Calculated properties

Q: What does GGA-PBEsol give for ZrMoO5 (Pmn21)?
A: The average electron effective mass is 1.04 m_0.

Task: estimate the r²SCAN result for ordered Ba<sub>0.5</sub>Ca<sub>0.5</sub>TiO<sub>3</sub> (No. 123) (-1% uniaxial strain along [110]) (remark: doubtful).
Answer: harmonic mean of the directional hole effective masses 1.234 m_0

Task: estimate the r²SCAN result for Ga<sub>2</sub>AlN<sub>3</sub> (No. 119).
Answer: calculated lowest direct band-gap energy E<sub>dir</sub> 2.927 eV
In the lab, Ga2AlN3 (alloy, P63mc) shows a band gap of 4.09 eV (film, photoluminescence peak).

Task: estimate the LAK result for Fe<sub>3</sub>AlSi (No. 221) (remark: doubtful).
Answer: volume per atom 15.5 Å^3/atom

Task: estimate the GGA-PBEsol result for ordered WGe<sub>0.8</sub>Si<sub>1.2</sub> (No. 8) (+1% biaxial strain in the (001) plane).
Answer: volume per atom 14.2 Å^3/atom

Task: estimate the PBE+D3(BJ) result for ordered Sn<sub>0.5</sub>Ge<sub>0.5</sub>Se<sub>2</sub> (No. 5).
Answer: E − E(C2/m ordering) 0.874 meV per atom

Task: estimate the GGA-PBEsol result for PtPdGa2 (P4/mmm).
Answer: density ρ 12.54 g/cm3, mean nearest-neighbor separation 2.664 angstrom, lattice parameter a 3.087 angstrom and average nearest-neighbor distance at the 8-coordinate Pd site 2.662 angstrom

Q: What does GGA-PBEsol give for NbWAlC (No. 187) (at 8 GPa)?
A: The volume per atom is 13.2 Å^3/atom.

Task: estimate the GGA-PBE result for KGeAsCl<sub>2</sub> (No. 187) (at 3 GPa).
Answer: lattice parameter a 4.302 angstrom, lattice parameter c 8.570 angstrom, density ρ 3.114 g/cm3, mean nearest-neighbor separation 2.619 angstrom, shortest bond length from As to its first coordination sphere 2.484 angstrom and distance from As to its farthest first-shell neighbor 2.484 angstrom

Task: estimate the GGA-PBEsol result for Mn<sub>2</sub>Co<sub>2</sub>N (No. 65) (+0.5% uniaxial strain along [100]).
Answer: D(E) averaged from about 0.2 eV below to about 0.2 eV above E<sub>F</sub> 0.751 states/eV per atom, spin polarisation of the electronic states near the Fermi level 21.59 %, largest local spin magnetic moment μ<sub>spin</sub> 2.529 Bohr magnetons, total energy per atom referenced to zero strain 0.144 meV per atom and axial stress under uniaxial loading (tensile positive) 0.692 GPa

Q: What does rev-vdW-DF2 give for GeSb<sub>2</sub>S<sub>2</sub>Te<sub>2</sub> (No. 160) (+1% biaxial strain in the (0001) plane)?
A: The lattice parameter a is 4.115 angstrom, the lattice parameter c is 39.00 angstrom, the density ρ is 5.535 g/cm3, the mean nearest-neighbor separation is 2.843 angstrom, the shortest bond length from Te to its first coordination sphere is 2.965 angstrom and the distance from Te to its farthest first-shell neighbor is 3.285 angstrom.

Q: What does SCAN give for Y166 (YMn₆Sn₆) (P6/mmm, #191) (under uniaxial strain of -1.2% in the [0001] direction)?
A: The calculated bandgap energy is 0.00 eV.

Q: What does r²SCAN give for ordered In<sub>0.75</sub>Ga<sub>0.25</sub>As<sub>0.5</sub>Sb<sub>0.5</sub> (No. 8) (-1.2% biaxial strain in the (010) plane)?
A: The lattice parameter a is 14.42 angstrom, the b-axis lattice constant is 4.440 angstrom, the lattice parameter c is 7.555 angstrom, the density ρ is 5.631 g/cm3, the mean nearest-neighbor separation is 2.591 angstrom and the shortest bond length from In to its first coordination sphere is 2.621 angstrom.

Task: estimate the PET-MAD-S 1.6 (machine-learned potential) result for Ga<sub>7</sub>P<sub>4</sub>Sb<sub>3</sub> (No. 8).
Answer: volume per atom 23.6 Å^3/atom

Q: What does optB88-vdW give for HfPtSe<sub>3</sub>Te (No. 156) (+2% biaxial strain in the (0001) plane)?
A: The calculated bandgap energy is 0.00 eV.

Task: estimate the rigid-ion Morse (force field) result for ordered Ge<sub>0.25</sub>Si<sub>0.75</sub>O<sub>2</sub> (No. 10).
Answer: B<sub>0</sub> 298 GPa